Calculated properties

CHGNet 0.3.0 (machine-learned potential) predicts that Heusler MnFe2Al (space group Fm-3m, #225) (+2.4% uniaxial strain parallel to [110]) (remark: not the ground state) has an atomic volume of 11.4 Å³/atom.

MACE-MPA-0 (machine-learned potential) predicts that PbSnS2 (space group Fd-3m) has an atomic volume of 26.2 Å³/atom.

DFT (PBEsol) gives CdZnSe2 (space group R3m, #160) (+4.5% (0001) biaxial strain) an atomic volume of 26.6 Å³/atom.

DFT (PBEsol) gives Zn3Sb2 (space group Pn-3m) an atomic volume of 24.4 Å³/atom.

DFT (PBE) gives AuBi2 (space group P6/mmm, #191) an atomic volume of 27.9 Å³/atom.

PET-OMat-S (machine-learned potential) predicts that tetragonal perovskite potassium niobium oxide (-1% uniaxial strain parallel to [100]) has an atomic volume of 13.7 Å³/atom. As measured, unstrained KNbO3 (P4mm) has a volume of 12.98 Å³/atom (diffraction).

DFT-LDA predicts that AlB2-type hafnium diboride (+2.4% (0001) biaxial strain) has an atomic volume of 9.8 Å³/atom. Experimentally, unstrained HfB2 (P6/mmm) has a volume of 9.90 Å³/atom (diffraction).

PBEsol+D3(BJ) gives SrAgSeBr (space group P4/nmm, #129) an atomic volume of 23.5 Å³/atom.

DFT (r2SCAN) predicts that HfTi3N2 (space group Pmn21, #31) has an atomic volume of 13.1 Å³/atom.

GFN1-xTB (tight binding) predicts that palladium has an atomic volume of 15.8 Å³/atom. Experimentally, it has a volume of 14.71 Å³/atom (diffraction).

DFT (r2SCAN) gives GeZrO3 (space group Amm2, #38) an atomic volume of 14.2 Å³/atom.

DFT (PBE) gives Pb4SSe2Te (space group C2/m) (+1% uniaxial strain along [010]) an atomic volume of 30.8 Å³/atom.

DFT (PBEsol) predicts that Sr2HfPbO6 (space group Fm-3m, #225) has an atomic volume of 14.4 Å³/atom.

PET-OMat-S (machine-learned potential) predicts that SrBaRhO4 (space group I4mm) (+1.2% biaxial strain in the (001) plane) has an atomic volume of 15.2 Å³/atom.

PET-OMat-S (machine-learned potential) gives Cs5Cd2As3 (space group I4/mmm, #139) an atomic volume of 38.1 Å³/atom.

PBE+rVV10L predicts that niobium(IV) carbide (space group P-6m2, #187) has an atomic volume of 11.7 Å³/atom. As measured, NbC (Fm-3m) has a volume of 11.16 Å³/atom (diffraction).